{"formula": "ordered WSe1.5Te0.5", "sg": "#156", "case": "(0001) in-plane biaxial strain of -3%", "xc": "optB88-vdW", "volume per atom [Å^3/atom]": 22}
{"formula": "RbTaSCl4", "sg": "#5", "case": "(010) in-plane biaxial strain of +1%", "xc": "DFT (r2SCAN)", "softest optical mode frequency at q = 0 (negative if unstable) [cm⁻¹]": 41.57, "mean clamped-ion dielectric constant": 3.208, "n_avg (long-wavelength limit, mean over directions)": 1.791}
{"formula": "Tl3BO3", "sg": "#176", "xc": "DFT (r2SCAN)", "volume per atom [Å^3/atom]": 20, "experimental value": "volume = 20.09 Å³/atom (diffraction)"}
{"formula": "Cd2AlBiO6", "sg": "R3", "xc": "WC", "calculated minimum direct band gap [eV]": 0.407}
{"formula": "InAl3N2As2", "sg": "#156", "xc": "DFT (PBEsol)", "heat of formation [eV atom⁻¹]": -0.4}
{"formula": "BaYAgSSe2", "sg": "Cmcm", "xc": "DFT (r2SCAN)", "heat of formation [eV atom⁻¹]": -1.9}
{"formula": "delta-NbNi3", "case": "uniaxial strain ε = +2% along [010]", "xc": "hybrid DFT (HSE06)", "remark": "without LO-TO splitting", "highest Γ-point phonon frequency [cm⁻¹]": 259}
{"formula": "FeNi2Ge", "sg": "#225", "xc": "DFT (r2SCAN)", "calculated E_gap [eV]": 0.0}
{"formula": "WRuAl2", "sg": "#139", "xc": "MACE-MPA-0 (machine-learned potential)", "elastic constant C44 [GPa]": 91.66, "Poisson's ratio (Voigt–Reuss–Hill average)": 0.406, "v_L (polycrystal) [km/s]": 5.180, "transverse sound velocity v_t of the polycrystalline aggregate [km/s]": 2.062, "θ_D^el [K]": 284.8}
{"formula": "ordered Ta0.5Nb1.5Ni", "sg": "#38", "case": "ε_biax = -2.4% in the (100) plane, all other strains zero", "xc": "vdW-DF2", "DOS within ~0.2 eV of E_F [states/eV per atom]": 0.773}
{"formula": "ZrNbAs", "sg": "#139", "xc": "DFT (PBEsol)", "elastic constant C33 [GPa]": 315.8, "elastic constant C44 [GPa]": 67.19, "Poisson's ratio (Voigt–Reuss–Hill average)": 0.337}
{"formula": "BiInSb2S6", "sg": "#44", "xc": "WC", "remark": "doubtful: it relaxed to a cell whose proportions differ from the given one's by over 8%", "heat of formation [eV atom⁻¹]": -0.2}
{"formula": "CrNi3Zn2", "sg": "#123", "xc": "DFT (r2SCAN)", "mass per unit volume [g/cm^3]": 8.795, "mean distance to the closest neighbouring atom [Å]": 2.486, "a [Å]": 2.548, "cell length c [Å]": 10.43, "average distance from the Cr site to its 12 nearest neighbors [Å]": 2.495}
{"formula": "Cd2ZnS2Te", "sg": "#44", "xc": "DFT (PBEsol)", "remark": "doubtful", "hole effective mass (harmonic mean over directions) [m_e]": 0.192}
{"formula": "ordered K0.5Li0.5F", "sg": "#12", "xc": "PBEsol+D3(BJ)", "remark": "doubtful: the cell and its end members may not have kept one structure", "energy relative to the composition-weighted average of KF and LiF in their Fm-3m forms [meV atom⁻¹]": 114.0}
{"formula": "Nb4AsP3", "sg": "C2", "case": "+0.75% biaxial strain in the (001) plane", "xc": "DFT (r2SCAN)", "remark": "without LO-TO splitting", "highest Γ-point phonon frequency [cm⁻¹]": 384}